First-principles data

## cubic Pd<sub>7</sub>Ir (space group Fm-3m)
DFT-HSE06 results
calculated band gap E<sub>g</sub>: 0.0 eV

## tetragonal Hf<sub>2</sub>Zr<sub>4</sub>Ni<sub>3</sub>Ru<sub>3</sub> (space group I4/mmm)
DFT-HSE06 results
calculated band gap E<sub>g</sub>: 0.0 eV

## orthorhombic WRuCoCu (space group Pmmm)
DFT-HSE06 results
calculated band gap E<sub>g</sub>: 0.0 eV

## tetragonal LaRu<sub>2</sub>GeP (space group I4mm), under biaxial strain of +2% in the (001) plane, other dimensions fixed
DFT-r2SCAN results
calculated band gap E<sub>g</sub>: 0.0 eV

## LiLuNiSn (space group F-43m), -1% biaxial strain in the (001) plane
DFT-HSE06 results
calculated band gap E<sub>g</sub>: 0.5 eV

## orthorhombic TaPt (space group Amm2)
OFR2 results
calculated band gap E<sub>g</sub>: 0.0 eV
observed: TaPt (phase not stated): band gap 0 eV (a metal, no gap)

## cubic HfPdAgAl (space group F-43m)
HISS results
calculated band gap E<sub>g</sub>: 0.0 eV

## rhombohedral Al<sub>7</sub>N<sub>2</sub>P<sub>4</sub>As (space group R3m), fixed Ga<sub>7</sub>N<sub>2</sub>P<sub>4</sub>As cell
OFR2 results
calculated band gap E<sub>g</sub>: 0.0 eV

## orthorhombic perovskite bismuth indate (space group Pna2<sub>1</sub>), biaxial ε<sub>∥</sub> = -1.2%, (001) plane
DFT-HSE06 results
calculated band gap E<sub>g</sub>: 4.1 eV

## cubic CoPSe (cobalt phosphoselenide) (space group P2<sub>1</sub>3)
DFT-HSE06 results
calculated band gap E<sub>g</sub>: 1.7 eV

## rhombohedral InAlNSb (space group R3m)
HISS results
calculated band gap E<sub>g</sub>: 0.0 eV

## tetragonal Ga<sub>2</sub>SiS (space group I-42d), -1% [100] uniaxial strain
DFT (LDA) results
calculated band gap E<sub>g</sub>: 1.3 eV

## rhombohedral Ga<sub>2</sub>Al<sub>3</sub>PSb<sub>4</sub> (space group R3m)
M06 results
calculated band gap E<sub>g</sub>: 1.2 eV

## hexagonal Hf<sub>4</sub>AsGeN<sub>2</sub> (space group P-6m2), fixed Hf<sub>4</sub>AuGeN<sub>2</sub> cell
LAK results
calculated band gap E<sub>g</sub>: 0.0 eV

## trigonal Hf<sub>4</sub>TiS<sub>6</sub>Se<sub>4</sub> (space group P3m1), ε = +1% along [1-100], all other strain components zero
HSE06+D3(BJ) results
calculated band gap E<sub>g</sub>: 0.9 eV

## orthorhombic La<sub>2</sub>ZnCu<sub>3</sub> (space group Pmm2)
DFT-HSE06 results
calculated band gap E<sub>g</sub>: 0.0 eV

## monoclinic K<sub>2</sub>AcLaSe<sub>4</sub> (space group P2/m)
DFT-HSE06 results
calculated band gap E<sub>g</sub>: 3.2 eV

## orthorhombic In<sub>3</sub>PAsSb (space group Imm2)
r2SCAN+D3(BJ)-ATM+SOC results
calculated band gap E<sub>g</sub>: 0.0 eV

## rhombohedral GaN (gallium mononitride) (space group R3m), under biaxial strain of +1.6% in the (0001) plane, other dimensions fixed
DFT (LDA) results
calculated band gap E<sub>g</sub>: 1.6 eV
observed: unstrained GaN (wurtzite, P63mc): band gap 3.51 eV (2 K)

## orthorhombic Zn<sub>4</sub>S<sub>3</sub>Se (space group Pmm2)
DFT-r2SCAN results
calculated band gap E<sub>g</sub>: 2.3 eV

## quaternary Heusler MnCoNiSn
AM05 results
calculated band gap E<sub>g</sub>: 0.0 eV

## tetragonal ZrTaAg (space group P4/nmm)
DFT-HSE06 results
calculated band gap E<sub>g</sub>: 0.0 eV

## monoclinic NbSe<sub>2</sub>Br<sub>2</sub> (space group C2/m)
OFR2 results
calculated band gap E<sub>g</sub>: 1.0 eV

## InGa2BSb4 (space group Pm), +3% biaxial strain in the (001) plane
r2SCAN+D4 results
calculated band gap E<sub>g</sub>: 0.0 eV